When TiO2 (P42/mnm) is measured, the volume is 10.41 Å³/atom (diffraction). With PET-MAD-S 1.6 (machine-learned potential), we obtain for TiO2 [P3221] a volume per atom of 19.7 A^3/atom.

Calculations on LaYTa2O8 [C2] (biaxially strained by -2.4% in the (100) plane) with PBEsol yield a volume per atom of 12.4 A^3/atom.

Calculations on Ag3Bi [Pm-3m] with SevenNet-l3i5 (machine-learned potential) yield a volume per atom of 21.2 A^3/atom.

Calculations on SnSiC2 [P63mc] (biaxially strained by -2.4% in the (0001) plane) with PBEsol yield a volume per atom of 12.6 A^3/atom.

Calculations on MgCd3Cu2O6 [P3m1] with r²SCAN yield a volume per atom of 13.6 A^3/atom.

When Au2O3 (Fdd2) is measured, the volume is 12.95 Å³/atom (diffraction). With SevenNet-0 (machine-learned potential), we obtain for Au2O3 [Fdd2] a volume per atom of 14.2 A^3/atom.

Calculations on YAlBN3 [P3m1] with rev-vdW-DF2 yield a volume per atom of 10.7 A^3/atom.

Calculations on monoclinic GaAlO3 with PET-OMAD-S (machine-learned potential) yield a volume per atom of 10.1 A^3/atom.

Calculations on AgAs2 [Pnnm] with PBE yield a volume per atom of 23.1 A^3/atom.

In the lab, unstrained Mo2B (I4/mcm) shows a volume of 12.15 Å³/atom (diffraction). With PBEsol, we obtain for tetragonal Mo2B [I4/mcm] (+1% biaxial strain in the (001) plane) a volume per atom of 12.1 A^3/atom.

With PW91, we obtain for K2TaNbO6 [R3m] a volume per atom of 13.1 A^3/atom.

With LDA, we obtain for Ga3Al2Sb5 [R3m] a volume per atom of 28.0 A^3/atom.

Calculations on Ga2Sb2SeSTe4 [Imm2] with PBE yield a volume per atom of 28.0 A^3/atom.

Experiment gives unstrained NiO (Fm-3m) a volume of 9.08 Å³/atom (diffraction). With PBEsol, we obtain for NiO [R-3m] (+2% biaxial strain in the (0001) plane) a volume per atom of 8.9 A^3/atom.

Measurements on Ta2O5 (Pmmm) find a volume of 12.73 Å³/atom (diffraction). With PBE, we obtain for Ta2O5 [Pmmn] a volume per atom of 13.9 A^3/atom.

With PBEsol, we obtain for SnSiS [P4/nmm] (P = 6 GPa) a volume per atom of 18.3 A^3/atom.

With PBEsol, we obtain for CdSnO3 [C2/m] a volume per atom of 13.8 A^3/atom.

Experiment gives CaH2 (Pnma) at ambient pressure a volume of 11.98 Å³/atom (diffraction). Calculations on CaH2 [Fm-3m] (P = 3 GPa) with vdW-DF-C09 yield a volume per atom of 12.2 A^3/atom.

Calculations on Hf5Nb [Pmm2] with PET-OMAD-S (machine-learned potential) yield a volume per atom of 20.9 A^3/atom.

With PBEsol, we obtain for Ag2MnSn [Fm-3m] a volume per atom of 17.6 A^3/atom.

Calculations on PtCuAl2 [P-3m1] with PBEsol yield a volume per atom of 15.9 A^3/atom.

With LDA, we obtain for CdZnO2 [R3m] a volume per atom of 13.5 A^3/atom.

Calculations on LaScAl2O6 [P4/mmm] with PBE yield a volume per atom of 10.4 A^3/atom.

Calculations on TiGe [P63/mmc] with SevenNet-0 (machine-learned potential) yield a volume per atom of 22.3 A^3/atom.